Compound & Symmetry & System & Theory & Remark & Result & experiment \\
\hline
orthorhombic yttrium orthoniobate (YNbO$_4$) & Cmmm & - & hybrid DFT (HSE06) & - & calculated smallest direct gap 4.056 eV & YNbO4 (C2/c): optical gap 4.4 eV (at an unstated temperature, from Tauc plots of transmittance, on a single crystal) \\
hexagonal BaCdPb & P6$_3$/mmc & - & WC & doubtful: it relaxed to a cell whose proportions differ from the given one's by over 8% & volume 33 Å³/atom & - \\
rhombohedral gallium monosulfide (GaS) & R3m & biaxial ε$_∥$ = -1.5%, (0001) plane & PET-OMat-S+D3(BJ) (machine-learned potential) & - & energy relative to the unstrained cell 4.245 meV/atom; mean in-plane stress, positive in tension -2.169 GPa & - \\
trigonal CaAg$_2$S$_2$ & P$\bar{3}$m1 & - & WC & - & mean electron mass 0.14 m_e & - \\
cubic ZrCoAs & F$\bar{4}$3m & biaxial ε$_∥$ = -1.2%, (001) plane & DFT (PBEsol) & - & calculated smallest direct gap 1.931 eV & - \\
monoclinic Ag$_2$Ga$_2$Te$_3$S & C2 & - & AM05 & - & calculated band gap 0.4 eV & - \\
trigonal NiCuSb$_2$ & P$\bar{3}$m1 & - & DFT (r2SCAN) & without LO-TO splitting & top optical phonon 227 cm-1 & - \\
hexagonal W$_2$C$_3$ & P6$_3$/mmc & in the unit cell of W$_2$N$_3$ & rVV10 & without LO-TO splitting & top optical phonon 700 cm-1 & - \\
orthorhombic copper(I) chromite (CuCrO$_2$) & Cmcm & at 1.5 GPa & hybrid DFT (HSE06) & - & calculated band gap 3.3 eV & CuCrO2 (R-3m) at ambient pressure: band gap 3.2 eV \\
orthorhombic V$_5$Si & Cmmm & at 3 GPa & DFT (PBEsol) & - & volume 13 Å³/atom & - \\
rhombohedral LuGaSe$_2$ & R$\bar{3}$m & - & DFT (r2SCAN) & without LO-TO splitting & top optical phonon 165 cm-1 & - \\
trigonal B$_2$Al$_4$P$_3$As$_3$ & P3m1 & - & PET-OMAD-S (machine-learned potential) & - & shear modulus (Hill average) 42.81 GPa; Young's modulus (Hill average) 110.0 GPa; elastic constant C11 130.2 GPa; elastic constant C12 55.52 GPa; elastic constant C13 49.05 GPa; elastic constant C33 215.5 GPa & - \\